## Nb2Ti3 (space group I4/mmm, #139)
GGA-PBEsol results
volume per atom: 16.8 A^3/atom

## Pt2Pd3Zn2 (space group C2/m)
r²SCAN results
volume per atom: 14.6 A^3/atom

## Ge3Hf3TiZr2 (space group Amm2, #38)
MACE-MPA-0 (machine-learned potential) results
volume per atom: 18.9 A^3/atom

## AgSe2Y (space group P2/m, #10)
GGA-PBEsol results
volume per atom: 25.1 A^3/atom

## As2Ni10SeTe3 (space group Amm2, #38)
rev-vdW-DF2 results
volume per atom: 15.8 A^3/atom

## GeO8ScSiTa (space group I-4m2, #119)
SevenNet-0+D3(BJ) (machine-learned potential) results
volume per atom: 10.9 A^3/atom

## AgAl3Ta2 (space group P6_3/mmc, #194)
r²SCAN results
volume per atom: 15.8 A^3/atom

## PdCd3 (space group P63/mmc)
PET-OMat-S (machine-learned potential) results
volume per atom: 20.8 A^3/atom

## LaPt2SnP (space group P4/nmm)
PET-OMat-S (machine-learned potential) results
volume per atom: 20.7 A^3/atom

## AgNiSr3 (space group C2/m, #12)
GGA-PBEsol results
volume per atom: 33.3 A^3/atom

## FeRuSnZr (space group F-43m, #216)
GGA-PBEsol results
volume per atom: 15.6 A^3/atom

## Al2Au2Sr (space group I4/mmm, #139)
MACE-MPA-0 (machine-learned potential) results
volume per atom: 21.9 A^3/atom

## black orthorhombic CsI3Pb
HSE results
volume per atom: 47.5 A^3/atom
observed: volume 44.51 Å³/atom (295 K, diffraction)

## NbRu12Ta3 (space group Im-3m, #229)
r²SCAN results
volume per atom: 14.5 A^3/atom

## GaRhZn2 (space group P6_3/mmc, #194)
PET-MAD-S 1.6 (machine-learned potential) results
volume per atom: 15.1 A^3/atom

## Al3Pt2Sr2 (space group C2/m, #12)
r²SCAN results
volume per atom: 22.2 A^3/atom